Simulation summary

formula & symmetry & system & theory & result & expt. \\
\hline
U$_3$ScBi$_2$Te$_3$ & P6$_3$/mcm & - & r²SCAN+rVV10 & crystallographic density D$_x$ 10.24 g/cm3; energy above the convex hull of competing phases 42 meV per atom; crystal binding energy relative to isolated atoms 4.71 eV per atom; density of states at the Fermi energy 0.41 per eV per atom & - \\
Ni$_4$BaO$_8$ & R-3m & - & r²SCAN+U & theoretical smallest direct band-gap energy E$_g$,dir 0.55 eV & - \\
AlN$_9$ & R-3 & - & r²SCAN & theoretical E$_{gap}$ 3.78 eV & - \\
VTiLiO$_4$ & P4$_1$22 & - & r²SCAN & E$_{form}$ -2.90 eV per atom & - \\
PtLi$_4$N$_2$ & Immm & - & r²SCAN & crystallographic density D$_x$ 4.57 g/cm3; crystal binding energy relative to isolated atoms 3.48 eV per atom & - \\
B19 CdAu (100) surface & Pmma & - & r²SCAN & electron work function 4.56 eV & - \\
Cr$_2$CuLiO$_4$ & P-3m1 & - & r²SCAN+U & crystallographic density D$_x$ 5.06 g/cm3; energy above the convex hull of competing phases 2 meV per atom & - \\
OsLa$_3$I$_3$ & P2$_1$/m & - & PBE & crystallographic density D$_x$ 6.11 g/cm3; energy above the convex hull of competing phases -38 meV per atom; crystal binding energy relative to isolated atoms 4.66 eV per atom & - \\
Au$_3$Cs$_3$SbAs & R3m & - & r²SCAN & average volume per atom 35.9 Å3/atom & - \\
BOF & Pmn2$_1$ & - & r²SCAN & E$_{form}$ -2.72 eV per atom & B3O3F3 (phase not stated): formation enthalpy = -2454 kJ/mol (298.15 K, solution calorimetry) \\
PdLaSb & P6$_3$/mmc & without spin polarization & PBE & average volume per atom 25.7 Å3/atom & - \\
PdTeBr6 & C2/c & - & r²SCAN+rVV10 & E$_{form}$ -0.32 eV per atom & - \\
Cu$_2$Mg$_2$Sr$_3$P$_4$ & P-3m1 & - & DD-r²SCANH with spin-orbit coupling & theoretical E$_{gap}$ 1.06 eV & - \\
RhNb & Pmma & - & r²SCAN & average volume per atom 15.7 Å3/atom & volume = 15.25 Å³/atom (diffraction) \\
PdNbP$_8$ & P-31c & - & r²SCAN & shear modulus μ 92 GPa; E-modulus 221 GPa & - \\
Al$_2$BaS$_4$ & Ama2 & - & HSE06 & theoretical E$_{gap}$ 4.72 eV & Al2BaS4 (cubic, Pa-3): band gap = 4.1 eV \\
Re$_2$OsS$_4$Cl$_2$ & C2/m & - & PBE & average volume per atom 30.9 Å3/atom & - \\
SnNi$_3$C & Pm-3m & - & r²SCAN & average volume per atom 11.4 Å3/atom & - \\
Lu2MgTiO6 & P21/c & - & HSE06 & theoretical E$_{gap}$ 3.56 eV & - \\
MoSbTe$_2$ & P-3m1 & compare: mixture & BEEF-vdW against the same mixture & ΔE vs. competing-phase mixture (BEEF-vdW) 87 meV per atom & - \\
RuFeO$_4$ & I4$_1$md & - & r²SCAN & E$_{form}$ -1.33 eV per atom & - \\
Na2H2S3O10F2 & P21212 & - & r²SCAN+rVV10 & magnetization M 0.00 μB per atom & - \\
Na$_2$C$_2$O$_4$ & P2$_1$/c & - & HSE06 & high-frequency relative permittivity 2.19; frequency of the softest optical mode at the Brillouin-zone center 62 cm-1; highest zone-centre vibrational frequency including the LO shift 1790 cm-1 & - \\
Mg3SbAs & I212121 & - & r²SCAN+rVV10 & average volume per atom 26.4 Å3/atom & - \\
Rb2MnF5 & Cmc21 & - & r²SCAN+U & crystallographic density D$_x$ 3.49 g/cm3; energy above the convex hull of competing phases 25 meV per atom & - \\
W$_2$CuYO$_8$ & P-1 & - & HSE06 & E$_{form}$ -2.30 eV per atom & - \\
CoCsO$_2$ & I4$_1$22 & - & r²SCAN+U & average volume per atom 18.8 Å3/atom & - \\
Al$_2$Pt$_2$CoMn & P4/mmm & - & r²SCAN & E$_{form}$ -0.78 eV per atom & - \\
CuPd$_2$ & Immm & - & r²SCAN & E$_{form}$ -0.06 eV per atom & - \\
Re$_3$KO$_2$N$_4$ & Cm & - & r²SCAN+rVV10 & crystallographic density D$_x$ 7.65 g/cm3; energy above the convex hull of competing phases 148 meV per atom; crystal binding energy relative to isolated atoms 5.59 eV per atom & - \\
CoReTa & Imma & - & PBE & largest local moment 0.83 μ_B; saturation magnetic polarisation J$_s$ 0.00 T; Fermi-level spin polarization magnitude 0.0 %; E(lowest non-FM order) − E(FM) -20 meV per magnetic atom & - \\
Fe$_2$KF$_7$ & Cmc2$_1$ & - & r²SCAN+U & crystallographic density D$_x$ 3.21 g/cm3; energy above the convex hull of competing phases 20 meV per atom & - \\